Calculations on the (112) face of Li2Nd3In4 (C2/m) with r²SCAN yield an E_vac − EF of 3.57 eV.
Calculations on VNiAs (Pnma) with GGA-PBEsol yield a ΔHf of -0.47 eV atom⁻¹.
With rev-vdW-DF2, we obtain for boron trichloride (BCl3) (P63/m) a density ρ of 1.92 g/cm³ and an energy above the convex hull of competing phases of -385 meV atom⁻¹. Experimentally, BCl3 (hexagonal, P63) has a density of 1.8 g/cm³ (calculated from crystal structure).
With the RPA on formation and cohesion (on r2SCAN's orbitals), we obtain for Zr2ZnC (Cmcm) (remark: from hcp Zr) an energy of formation from the elements within the RPA of -0.675 eV atom⁻¹.
With r²SCAN, we obtain for Rb2Se2 (P-62m) a shear modulus of 7 GPa and a Young's modulus (Y) of 19 GPa.
With r²SCAN, we obtain for the (110) face of Ga2Si2O7 (C2/m) an E_vac − E_VBM of 8.25 eV.
With r²SCAN, we obtain for U3Co2Ge7 (Cmmm) a volume per atom of 18.2 Å³ per atom.
With r2SCAN+D4, we obtain for C6O3N6 (P63/m) a ΔHf of -0.18 eV atom⁻¹.
Calculations on Ca3LaNi2 (C2/m) with r²SCAN yield a total magnetic moment per atom of 0.00 μ_B/atom.
With PBEsol+DMFT at 600 K, paramagnetic, we obtain for nickel selenate (NiSeO4) (Cmcm) a largest equal-time local moment along one axis in DMFT of 1.91 μ_B, a largest screened local moment along one axis from paramagnetic DMFT of 1.88 μ_B and a DMFT band gap in the paramagnetic phase of 3.9 eV.
With PBEsol+DMFT at 600 K with a fixed double counting, we obtain for Co2Ni5 (C2/m) (double counting: fixed, bands: pbesol, kelvin: 600) a magnetic-ion contribution to the states at the poorer edge of the DMFT gap (0 if there is no gap or a wide band sets it) of 0.00 %.
With r²SCAN, we obtain for potassium hexafluoroarsenate (KAsF6) (R-3) a shear modulus of 11 GPa and a Young's modulus (Y) of 29 GPa.
With r²SCAN, we obtain for SrLaZnRuO6 (Pc) a maximum local moment m_max of 1.56 μ_B, a magnetisation μ0M of 0.00 T and an energy of the lowest non-ferromagnetic order relative to the ferromagnetic state of -15 meV per magnetic atom.
Calculations on Fe5GeB2 (I4/mcm) with r2SCAN with spin-orbit coupling, self-consistent yield a magnetic anisotropy energy density K calculated self-consistently with r²SCAN of -0.53 MJ/m³ and a magnetocrystalline anisotropy energy (MAE) per magnetic atom from self-consistent r²SCAN calculations of -0.054 meV.
With HSEsol, we obtain for ordered Mg0.25Zn0.75S (P-43m) a total magnetic moment per atom of 0.00 μ_B/atom.
With r²SCAN, we obtain for lithium dihydrogen phosphate (LiH2PO4) (Pna21) a ΔHf of -1.96 eV atom⁻¹. Measurements on LiH2PO4 (Pna21) find a formation enthalpy of -2.0555 eV/atom (298 K).
Calculations on ordered MgTe0.2Se0.8 (Immm) with HSE yield a calculated lowest direct bandgap of 1.67 eV.
Calculations on CsCuO2 (Cmcm) with r2SCAN+U yield a calculated VBM–CBM gap of 1.55 eV.
With r²SCAN, we obtain for MnFeGa (P63/mmc) a maximum local moment m_max of 3.49 μ_B, a magnetisation μ0M of 1.75 T, an absolute DOS spin polarization at EF of 70 % and an energy of the lowest non-ferromagnetic order relative to the ferromagnetic state of 29 meV per magnetic atom.
Calculations on Ba2InSbO6 (Fm-3m) with r2SCANh yield a ΔHf of -2.42 eV atom⁻¹.
Calculations on YFe4Ge2 (Pnnm) with r²SCAN yield a volume per atom of 15.1 Å³ per atom.
Calculations on FeIr3 (P-6m2) with r²SCAN yield a ΔHf of 0.00 eV atom⁻¹.
With r2SCAN+rVV10, we obtain for PtAgBi2 (P-3m1) a compression modulus of 86 GPa.
Calculations on Mn3Ni9Ga4 (P4/mmm) with r²SCAN yield a compression modulus of 175 GPa.
With r²SCAN, we obtain for the (211) face of B27-titanium monoboride a surface energy of 3.01 J m-2.
With r²SCAN, we obtain for the (10-17) face of Ca3Mg2Ni13 (R-3m) a surface energy of 1.56 J m-2.
With GGA-PBEsol, we obtain for CaNbO3 (Pnma) a compression modulus of 176 GPa.
With HSE, we obtain for spinel MgSc2Se4 (Fd-3m) a calculated VBM–CBM gap of 2.03 eV. When it is measured, the band gap is 2.3 eV (powder, optical absorption).
With r2SCAN+rVV10, we obtain for half-Heusler MgCuSb a density ρ of 5.95 g/cm³, an energy above the convex hull of competing phases of -55 meV atom⁻¹, an energy of cohesion of 3.24 eV atom⁻¹ and a DOS at the Fermi level of 0.11 per eV per atom.
With the RPA on the bulk modulus (on r2SCAN's orbitals), we obtain for Mg5ZnO6 (C2/m) a bulk modulus K calculated within the RPA of 170 GPa.
With r²SCAN, we obtain for cubic titanium disulfide (Fd-3m) a compression modulus of 54 GPa. Measurements on TiS2 (P-3m1) find a bulk modulus of 45.9 GPa (by x-ray diffraction under pressure).
Calculations on Th3As2N2 (C2/m) with r²SCAN yield a total magnetic moment per atom of 0.00 μ_B/atom.